We ran MACE-MPA-0 (machine-learned potential) on CoSbTe (Pmn2$_{1}$, #31) and found that its bulk modulus B is 97 GPa.
We ran MACE-MPA-0 (machine-learned potential) on Al$_{3}$Cu$_{3}$Ni (R3m, #160) (remark: without LO-TO splitting) and found that its highest optical phonon frequency at Γ is 332 cm^-1.
When CaSnO3 (P4/mbm) is calculated with HSE06 hybrid DFT, the calculated bandgap is 3.76 eV. As measured, CaSnO3 (perovskite, Pnma) has an optical gap of 4.44 eV.
When NiAuSn8 (C222) is calculated with DFT (PBEsol), the DOS near E$_{F}$ (about ±0.2 eV) is 0.395 states/eV per atom.
We ran r2SCAN+SOC on CrZrSi$_{4}$C$_{6}$ (Pmm2, #25) and found that its DOS near E$_{F}$ (about ±0.4 eV) is 0.145 states/eV per atom, its largest atomic spin magnetic moment is 2.111 Bohr magnetons and its largest magnitude of the atomic orbital moment μ$_{L}$ is 0.016 Bohr magnetons.
We ran BEEF-vdW on CuPdPt$_{2}$Sc$_{4}$ (R-3m, #166) (remark: doubtful: it includes the strain energy of another functional's geometry) and found that its E$_{f}$ is -0.91 eV atom⁻¹.
We ran r2SCAN+D3(BJ) on PAt3 (R-3) (+1.5% biaxial strain in the (0001) plane) and found that its average electron effective mass is 0.54 m_e.
We ran DFT (PBEsol) on TiNi3SiGe (P-6m2) and found that its average volume per atom is 12.3 Å³/atom.
We ran SOGGA on SnPb$_{3}$S$_{2}$Se$_{2}$ (Pmm2, #25) and found that its E$_{f}$ is -0.49 eV atom⁻¹.
We ran r2SCAN meta-GGA on Sc$_{2}$AsTe (R-3m, #166) (+3% uniaxial strain along [11-20], other dimensions held) and found that its DOS near E$_{F}$ (about ±0.2 eV) is 0.498 states/eV per atom, its Fermi velocity averaged over the Fermi surface is 4.383 10⁵ m/s, its strain energy per atom is 8.921 meV/atom and its uniaxial stress σ (positive in tension) is 3.971 GPa.
We ran RPA@r2SCAN on SrSO (Imm2, #44) and found that its E$_{f}$ is -1.99 eV atom⁻¹.
When C7H9NO2S (P1) (+0.75% biaxial strain in the (100) plane) is calculated with revM11, the calculated bandgap is 10.44 eV.
We ran CHGNet 0.3.0 (machine-learned potential) on Mg$_{3}$S$_{2}$Te (P-3m1, #164) (-1% uniaxial strain along [11-20]) and found that its strain energy per atom is 0.315 meV/atom and its uniaxial stress σ (positive in tension) is -0.576 GPa.
When AlRbSbH (P6$_{3}$mc, #186) is calculated with PET-OMAD-S (machine-learned potential), the G$_{H}$ is 17.31 GPa, the VRH Young's modulus is 42.66 GPa, the C$_{11}$ is 58.55 GPa, the C$_{12}$ is 23.42 GPa, the C$_{13}$ is 10.99 GPa and the C$_{33}$ is 39.57 GPa.
When Al$_{2}$CoAu$_{2}$MnTi$_{2}$ (P-4m2, #115) is calculated with DFT (PBEsol) (remark: doubtful), the calculated bandgap is 0.00 eV.
We ran DFT (PBEsol) on InAlCs$_{2}$C$_{4}$O$_{12}$ (P-1, #2) (on the lattice of Cs2AlGaC4O12) and found that its calculated bandgap is 3.95 eV.
When Ga6AlPSb6 (Imm2) is calculated with HISS (remark: doubtful), the average electron effective mass is 0.20 m_e.
When Al$_{10}$Co$_{2}$NbTaTi$_{2}$ (I4/mmm, #139) is calculated with r2SCAN meta-GGA, the E$_{f}$ is -0.26 eV atom⁻¹.
We ran MACE-MPA-0 (machine-learned potential) on Al$_{2}$YBP$_{4}$ (Imm2, #44) and found that its lowest ω$_{opt}$(Γ) (< 0 if imaginary) is -64.30 cm^-1.
When LiPtBa$_{4}$ (C2/m, #12) is calculated with PET-OMat-S (machine-learned potential), the lowest ω$_{opt}$(Γ) (< 0 if imaginary) is 29.24 cm^-1.
We ran PBEsol+DMFT on Mg2In3MnS8 (R-3m) (at 1.5 GPa) and found that its long-time d-shell moment in the paramagnet (maximum over sites) is 3.949 Bohr magnetons and its max. d-shell μ$_{inst}$ is 4.076 Bohr magnetons.
We ran DFT (PBEsol) on TiZrAs$_{2}$Se$_{2}$ (C2/c, #15) and found that its E$_{f}$ is -1.05 eV atom⁻¹.
We ran rev-vdW-DF2 on Zn$_{4}$Au$_{5}$Ge (P4/mmm, #123) (remark: doubtful: it includes the strain energy of another functional's geometry) and found that its E$_{f}$ is -0.13 eV atom⁻¹.
When AlGaCo$_{2}$Mn$_{2}$Ti$_{2}$ (P-4m2, #115) is calculated with BLYP, the calculated bandgap is 0.00 eV.
We ran WC on Ni$_{9}$CrSc$_{2}$ (P4/mmm, #123) and found that its net magnetic moment μ is 0.07 μ_B/atom.
When WC-type RuB is calculated with rSCAN, the DOS near E$_{F}$ (about ±0.2 eV) is 0.269 states/eV per atom and the Fermi velocity averaged over the Fermi surface is 6.859 10⁵ m/s.
When β-As$_{2}$Te$_{3}$ (R-3m, #166) (+2.25% biaxial strain in the (0001) plane) is calculated with HSE06+D3, the average volume per atom is 27.9 Å³/atom. In experiments on unstrained As2Te3 (C2/m), the volume is 28.47 Å³/atom (diffraction).
When SbAs$_{3}$Se$_{6}$ (P2$_{1}$/m, #11) is calculated with HLE17, the calculated bandgap is 0.81 eV.
We ran PET-OMat-S (machine-learned potential) on ZnPbMgSe$_{3}$ (P3m1, #156) (remark: without LO-TO splitting) and found that its highest optical phonon frequency at Γ is 243 cm^-1.
We ran r2SCAN meta-GGA on Li2HgSiS2Se2 (Ama2) and found that its E$_{f}$ is -0.90 eV atom⁻¹.
We ran DFT (PBEsol) on SrAu4Bi4 (I4/m) and found that its C$_{33}$ is 103.3 GPa, its C$_{44}$ is 9.84 GPa, its Hill-averaged Poisson ratio is 0.399, its aggregate compressional wave velocity V$_{P}$ is 2.424 km s⁻¹, its speed of sound (shear waves, polycrystal) is 0.992 km s⁻¹ and its Debye temperature from elastic constants is 112.2 K.
When Sr2NiWO6 (I4/m) (+2% uniaxial strain along [001]) is calculated with vdW-DF-cx (remark: doubtful), the average electron effective mass is 0.83 m_e.